Formula; Symmetry; Case; experiment; Theory; Remark; Result
BeInAlSe4; I-4, no. 82; -; -; DFT (r2SCAN); -; cell volume per atom 24.1 Å^3/atom
AgCd2AlTe4; I-42m, no. 121; -; -; DFT-LDA; -; lowest optical-branch frequency at the BZ center (negative for an imaginary mode) 34.36 cm^-1
Y10PN; P2/m; -; -; AM05; -; N(E) within ~0.4 eV of E_F 1.280 states/eV per atom
MoAl3; P63/mmc; -; -; vdW-DF3-opt2; -; formation energy from the elements -0.13 eV per atom
WTiRuNi; Pmmm, no. 47; -; -; HISS; -; cell volume per atom 13.6 Å^3/atom
Zn2TiO4; Imma, no. 74; -; Zn2TiO4 (alloy, Fd-3m): highest zone-centre phonon 721 cm⁻¹ (295 K, polarized Raman); DFT (r2SCAN); without LO-TO splitting; ω_max(Γ) 688 cm^-1
NaAlSi; P-6m2, no. 187; -; -; GAM; -; lowest optical-branch frequency at the BZ center (negative for an imaginary mode) 125.8 cm^-1
TlAlCl2F4; C2/m, no. 12; -; -; DFT (PBEsol); doubtful; m_h* (harmonic average over directions) 1.229 m₀
Cu2ZnGeTe3S; Cm, no. 8; +2.4% [010] uniaxial strain; -; r²SCAN+rVV10; -; calculated electronic band gap 0.00 eV
Pd9CdIn2; P-3m1, no. 164; -; -; SevenNet-0 (machine-learned potential); -; lowest optical-branch frequency at the BZ center (negative for an imaginary mode) 57.29 cm^-1
NbW2TiC4; Cmm2, no. 35; -; -; DFT (PBEsol); -; ρ(300 K) 62.8 μΩ·cm
B3 ZnO; -; biaxial ε_∥ = -0.8%, (110) plane; unstrained ZnO (wurtzite, P63mc): electron mobility 200 cm²/(V s) (bulk); PBEsol on HSE06 bands+SOC; -; "isotropic average of the electron mobility at T = 300 K 400.5 cm2/V·s; average in-plane electron mobility at 300 K (strain plane) 396.3 cm2/V·s; μ_e at 300 K (⊥ strained plane) 408.9 cm2/V·s"
SrMgGa2; R3m; -; -; optPBE-vdW; -; "N(E) within ~0.2 eV of E_F 0.512 states/eV per atom; average v_F 4.557 10⁵ m/s"
TaWV2S8; P3m1, no. 156; -; -; r²SCAN+D3(BJ); -; "lattice parameter along the a axis 3.212 angstrom; c-axis length 24.34 angstrom; volumetric mass density 5.521 g/cm³; mean nearest-neighbour distance 2.396 angstrom"
Mg2Cd3SSe4; Imm2, no. 44; -; -; DFT (PBEsol); without LO-TO splitting; ω_max(Γ) 302 cm^-1
ScAu5; P-62m, no. 189; -; -; revTPSS; doubtful: the average over energy may be far from the value at the Fermi level itself, and can even change the other way; N(E) within ~0.2 eV of E_F 0.491 states/eV per atom
CaSnO3; R-3, no. 148; biaxial ε_∥ = -2%, (0001) plane; unstrained CaSnO3 (R-3): band gap 4.4 eV (powder, optical absorption); hybrid DFT (HSE06); -; calculated electronic band gap 5.07 eV
Na2AlGaSe4; I-42m, no. 121; -; -; HSE06+BSE; -; refractive index at λ = 589 nm from the Bethe–Salpeter equation 2.707
TiO2; P21/c; on the lattice of HfO2; -; PBEsol+DMFT; -; "long-time d-shell moment in the paramagnet (maximum over sites) 0.000 μ_B; maximum equal-time d-shell moment 1.164 μ_B"
Cr2Ni; Fmmm; on the lattice of Nb2Ni; -; hybrid DFT (HSE06); -; lowest optical-branch frequency at the BZ center (negative for an imaginary mode) -158.8 cm^-1
AgAlTe2; P-4m2, no. 115; -; -; SG4; -; bulk modulus 50 GPa
NiSnO3; R3c, no. 161; -; -; HLE16; not the ground state; magnetization M 0.40 μB/atom
Ca6Si2O; Fm-3m, no. 225; -; -; DFT (PBEsol); -; formation energy from the elements -0.94 eV per atom
ScCu2GaO4; P-3m1; +2.25% biaxial strain in the (0001) plane, other dimensions held; -; DFT (PBEsol); -; "energy relative to the unstrained structure 9.820 meV atom⁻¹; mean in-plane stress σ_∥ (positive = tensile) 6.047 GPa"
Sb2S2Se; R-3m, no. 166; at p = 4.5 GPa; -; HSE06+D3(BJ); -; cell volume per atom 22.0 Å^3/atom
MgCd4Se5; R3m; -; -; N12-SX; -; calculated electronic band gap 1.78 eV
Ti3CoIr2Al6; Cmmm, no. 65; at p = 15 GPa; -; DFT (r2SCAN); without LO-TO splitting; ω_max(Γ) 423 cm^-1
CaO; -; [110]–[001] shear strain: +1.5%; -; optB86b-vdW; -; "energy relative to the unstrained structure 0.727 meV atom⁻¹; shear stress τ 1.129 GPa"
CuSbTe; C2/c, no. 15; -; -; PBEsol+D3(BJ); doubtful: it includes the strain energy of another functional's geometry; formation energy from the elements 0.08 eV per atom
HfRuCoGa; F-43m, no. 216; -; -; MACE-MPA-0 (machine-learned potential); -; bulk modulus 192 GPa
Sc3FeRh2; P4/mmm, no. 123; -; -; DFT (r2SCAN); doubtful; cell volume per atom 16.7 Å^3/atom
Pt4Mg3In5; P-43m, no. 215; -; -; DFT (PBEsol); -; formation energy from the elements -0.54 eV per atom